Task: estimate the DFT (PBE) result for NbRuPtCu (P4mm, No. 99).
Answer: DOS within ~0.2 eV of E$_F$ 0.326 states/eV per atom and Fermi-surface average of v$_F$ 3.494 10⁵ m/s

Task: estimate the TPSS result for MgAgSn (F-43m).
Answer: DOS within ~0.2 eV of E$_F$ 0.352 states/eV per atom, Fermi-surface average of v$_F$ 10.02 10⁵ m/s, Hill shear modulus 21.46 GPa, aggregate Young's modulus Y (VRH) 57.56 GPa, second-order elastic constant C$_{11}$ 81.65 GPa and second-order elastic constant C$_{12}$ 49.51 GPa

Task: estimate the DFT (PBE) result for WNbMo$_2$ (P2/m, No. 10) (lattice parameters set to TaNbMo$_2$ values).
Answer: DOS within ~0.2 eV of E$_F$ 0.473 states/eV per atom and Fermi-surface average of v$_F$ 7.037 10⁵ m/s

Q: What does AM05 give for TaPt2Al (P4/mmm)?
A: The DOS within ~0.2 eV of E$_F$ is 0.649 states/eV per atom and the Fermi-surface average of v$_F$ is 4.566 10⁵ m/s.

Q: What does DFT (PBE) give for AlB2-type ScB2 (P6/mmm)?
A: The DOS within ~0.2 eV of E$_F$ is 0.309 states/eV per atom and the Fermi-surface average of v$_F$ is 5.953 10⁵ m/s.

Task: estimate the DFT (PBEsol) result for Li2CuP (P63/mmc).
Answer: DOS within ~0.2 eV of E$_F$ 0.091 states/eV per atom, Hill shear modulus 49.18 GPa, aggregate Young's modulus Y (VRH) 118.1 GPa, second-order elastic constant C$_{11}$ 182.5 GPa, second-order elastic constant C$_{12}$ 50.89 GPa and second-order elastic constant C$_{13}$ 16.38 GPa

Task: estimate the DFT (PBEsol) result for SbAl2P2As (P3m1).
Answer: DOS within ~0.2 eV of E$_F$ 0.284 states/eV per atom

Q: What does DFT-LDA give for Ti$_2$PtAl (I4/mmm, No. 139)?
A: The DOS within ~0.2 eV of E$_F$ is 1.193 states/eV per atom and the Fermi-surface average of v$_F$ is 3.338 10⁵ m/s.

Task: estimate the DFT (PBEsol) result for shandite-type Ni$_3$Sn$_2$S$_2$ ((0001)-plane biaxial strain: +1.5%, cell clamped out of plane).
Answer: DOS within ~0.2 eV of E$_F$ 0.505 states/eV per atom, E(ε) − E(0) 3.849 meV/atom and mean in-plane stress σ$_∥$ (positive = tensile) 2.489 GPa

Task: estimate the SCAN result for breithauptite (NiSb) (P63/mmc).
Answer: DOS within ~0.2 eV of E$_F$ 0.450 states/eV per atom and Fermi-surface average of v$_F$ 7.233 10⁵ m/s

Q: What does DFT (PBEsol) give for AlTi (P6$_3$/mmc, No. 194)?
A: The DOS within ~0.2 eV of E$_F$ is 1.171 states/eV per atom, the Fermi-surface average of v$_F$ is 3.055 10⁵ m/s, the Hill shear modulus is 44.59 GPa, the aggregate Young's modulus Y (VRH) is 118.0 GPa, the second-order elastic constant C$_{11}$ is 139.0 GPa and the second-order elastic constant C$_{12}$ is 98.36 GPa.
As measured, AlTi (P4/mmm) has a shear modulus of 66 GPa and a Young's modulus of 176 GPa (polycrystal, 298 K, stoichiometric binary).

Task: estimate the r2SCAN+D3(BJ)-ATM result for AgCu$_2$Al (P-6m2, No. 187).
Answer: DOS within ~0.2 eV of E$_F$ 0.346 states/eV per atom and Fermi-surface average of v$_F$ 9.537 10⁵ m/s

Task: estimate the DFT (PBE) result for hcp zinc (under uniaxial strain of +2.4% in the [11-20] direction).
Answer: DOS within ~0.2 eV of E$_F$ 0.224 states/eV per atom and Fermi-surface average of v$_F$ 12.96 10⁵ m/s

Task: estimate the DFT (PBE) result for L11 PtCu (R-3m, No. 166) (pressurized to 5 GPa) (remark: doubtful).
Answer: DOS within ~0.2 eV of E$_F$ 0.404 states/eV per atom and ω$_p$ ∥ c 5.069 eV

Task: estimate the DFT (PBEsol) result for NaZnGe (P4/nmm, No. 129) (lattice parameters set to NaAlGe values).
Answer: DOS within ~0.2 eV of E$_F$ 0.390 states/eV per atom, directionally averaged bare plasma frequency 4.692 eV, intraband plasma energy for polarisation parallel to the basal plane 5.376 eV, ω$_p$ ∥ c 2.871 eV, ⟨ρλ⟩ (orientational average) 16.25 10⁻¹⁶ Ω m² and basal-plane ρλ 13.00 10⁻¹⁶ Ω m²

Q: What does DFT (PBE) give for orthorhombic OsB2 (Pmmn)?
A: The DOS within ~0.2 eV of E$_F$ is 0.207 states/eV per atom.

Task: estimate the DFT (PBE) result for Al$_2$Ge (I4/mcm, No. 140).
Answer: DOS within ~0.2 eV of E$_F$ 0.386 states/eV per atom

Q: What does DFT (PBE) give for BaV2H2 (P-3m1)?
A: The DOS within ~0.2 eV of E$_F$ is 1.038 states/eV per atom.

Q: What does DFT (PBEsol) give for HfTi$_2$NbN$_4$ (P-6m2, No. 187)?
A: The DOS within ~0.2 eV of E$_F$ is 0.420 states/eV per atom, the Hill shear modulus is 161.8 GPa, the aggregate Young's modulus Y (VRH) is 410.6 GPa, the second-order elastic constant C$_{11}$ is 556.8 GPa, the second-order elastic constant C$_{12}$ is 167.6 GPa and the second-order elastic constant C$_{13}$ is 151.7 GPa.

Q: What does DFT (PBEsol) give for Zr$_2$TiN (P6$_3$/mmc, No. 194)?
A: The DOS within ~0.2 eV of E$_F$ is 0.900 states/eV per atom, the Hill shear modulus is 69.99 GPa, the aggregate Young's modulus Y (VRH) is 180.1 GPa, the second-order elastic constant C$_{11}$ is 256.8 GPa, the second-order elastic constant C$_{12}$ is 112.7 GPa and the second-order elastic constant C$_{13}$ is 69.71 GPa.

Task: estimate the DFT (r2SCAN) result for rock-salt yttrium monosulfide (Fm-3m, No. 225) ((001)-plane biaxial strain: +1.6%, cell clamped out of plane).
Answer: DOS within ~0.2 eV of E$_F$ 0.454 states/eV per atom, Fermi-surface average of v$_F$ 8.730 10⁵ m/s, directionally averaged bare plasma frequency 6.703 eV, intraband plasma energy for polarisation parallel to the basal plane 6.644 eV, ω$_p$ ∥ c 6.821 eV and ⟨ρλ⟩ (orientational average) 10.20 10⁻¹⁶ Ω m²

Task: estimate the DFT-LDA result for TaVC (P3m1).
Answer: DOS within ~0.2 eV of E$_F$ 0.419 states/eV per atom and Fermi-surface average of v$_F$ 2.534 10⁵ m/s

Task: estimate the DFT (PBE) result for rutile osmium dioxide (+2% equibiaxial strain in (001)).
Answer: DOS within ~0.2 eV of E$_F$ 0.542 states/eV per atom

Q: What does DFT (r2SCAN) give for B1 hafnium nitride (pressurized to 4.5 GPa)?
A: The DOS within ~0.2 eV of E$_F$ is 0.294 states/eV per atom, the Fermi-surface average of v$_F$ is 11.22 10⁵ m/s, the directionally averaged bare plasma frequency is 9.454 eV and the ⟨ρλ⟩ (orientational average) is 6.513 10⁻¹⁶ Ω m².
As measured, HfN (Fm-3m) has a plasma energy of 7.3 eV (film, 295 K, Drude-Lorentz fit to published optical spectra).